DFT results

Crystal, Space group, System, Method, Remark, Result, experiment
MgPt2Ni, P4/mmm, "neutral O interstitial, 32-atom cell, from the pure elements", r²SCAN+rVV10, doubtful: it includes the strain energy of another functional's geometry, defect formation enthalpy ΔHf 1.7 eV, -
Al1 Mn2 Ti1, P4/mmm, "Co_Mn, 1 of 16 replaced", SOGGA, -, electronic density of states near the Fermi level (within about 0.4 eV) 0.716 states/eV per atom; degree of spin polarisation around EF -55.24 %; net μ_spin per cell 21 Bohr magnetons; largest local spin magnetic moment μ_spin 1.745 Bohr magnetons, -
In2 S4 Sc1, Imma, "Ga_In (4-fold site), 1 of 8 replaced", r²SCAN+D3(BJ)-ATM, -, ΔE_sub 0.0 eV, -
Au5 Zn2, C2/c, -, vdW-DF2, -, electronic density of states near the Fermi level (within about 0.4 eV) 0.261 states/eV per atom, -
Ag4 Cl5 Na1, I4/mmm, -, PBEsol, -, formation energy -0.7 eV atom⁻¹, -
SrCuAs, I41md, "Ag substituting for Sr, 1 in 10", HSE06, -, calculated width of the largest electronic gap close to EF 0.450 eV; calculated occupied-unoccupied gap 0.000 eV, -
Co3 Hf4 Ir4 Ni1 Zr4, P-43m, -, HSE12s, not the ground state, electronic density of states near the Fermi level (within about 0.4 eV) 0.437 states/eV per atom; degree of spin polarisation around EF 22.61 %; largest local spin magnetic moment μ_spin 1.992 Bohr magnetons, -
In1 Pt1 Zn1, F-43m, -, HSE06, -, calculated band gap Eg 0.0 eV, -
VAlO3, P21/m, -, r²SCAN+D3(BJ)-ATM, not the ground state, largest local spin magnetic moment μ_spin 1.683 Bohr magnetons, -
Nb4 W3, Cm, "(010) face, slab thickness = 8.0 Å", r2SCAN, -, mean nearest-neighbour (NN) spacing 2.631 Å; height difference between the highest and lowest nuclei in the film 6.422 Å; minimum distance between any two atoms 2.509 Å, -
Br4 Cd1 Ge1, C2/m, "ultrathin sheet, 1L", G0W0+BSE, -, binding energy of the first direct exciton 1.236 eV; energy of the lowest optically active exciton 4.209 eV, -
Bi2 Ca1 O6 Sn1, R3, "Ti_Sn, 1 of 4 replaced", LDA, -, ΔE_sub -4.7 eV, -
Cs1 F6 Pt1, R-3m, -, BLYP, doubtful: it includes the strain energy of another functional's geometry, formation energy -1.9 eV atom⁻¹, -
Eu2CuAu3Ge4, C222, -, PBEsol, -, magnetization M 1.4 μ_B/atom, -
Au1 Co1 N1 Sr2, P4/mmm, "Fe_Au, 1 of 6 replaced", HSE06, "doubtful: the cells may be in different spin or electronic states, so their differences needn't come from the stated change", electronic density of states near the Fermi level (within about 0.4 eV) 0.371 states/eV per atom, -
Al2 Ga3 In1 P6, C2, "neutral P_i, 36-atom supercell, elemental reference states", BEEF-vdW, doubtful: it includes the strain energy of another functional's geometry, defect formation enthalpy ΔHf 3.4 eV, -
Ge2 Si1 Ti6, P31m, "neutral Vac_Ge, 54-atom supercell, elemental reference states", HSE06, doubtful: it includes the strain energy of another functional's geometry, defect formation enthalpy ΔHf 4.1 eV, -
CaS2, Immm, -, MACE-MPA-0 (machine-learned potential), -, VRH shear modulus G 16.51 GPa; E_Hill 44.22 GPa; Hill-averaged Poisson ratio 0.339; longitudinal wave speed cL in a polycrystal 5.282 km s⁻¹; polycrystalline shear wave velocity 2.606 km s⁻¹; Debye temperature from elastic constants 303.2 K, -
1T-PtS2, P-3m1, "Pb substituting for Pt, 1 in 9", r²SCAN+rVV10, -, calculated width of the largest electronic gap close to EF 0.939 eV; calculated occupied-unoccupied gap 0.939 eV, "undoped PtS2 (P-3m1): band gap 0.7 eV (powder, quoted from Hulliger)"
Li2MgMnF6, R3, "Pb substituting for Li (site 1 of 2), 1 in 8", WC, -, net μ_spin per cell 19 Bohr magnetons; largest local spin magnetic moment μ_spin 4.556 Bohr magnetons, -
Fe4Co3Pd, I41/amd, "(110) surface, 8.1 Å film", r2SCAN, -, magnetization M 2.2 μ_B/atom, -
KCdSbCl6, P312, "neutral K interstitial, 27-atom cell", MS2, -, net μ_spin per cell 1 Bohr magnetons; largest local spin magnetic moment μ_spin 0.355 Bohr magnetons, -
Cl2 O1 Pd2, I41/amd, "neutral Vac_Cl, 30-atom supercell, elemental reference states", HSE06, doubtful: it includes the strain energy of another functional's geometry, defect formation enthalpy ΔHf 2.5 eV, -
LaCN2F, P21/m, "(110) surface, 6.3 Å film", HISS, "doubtful: the cells may differ in a second way, such as a distortion that only some of them made, so their differences needn't come from the stated change", ionization potential (IP) 6.6 eV, -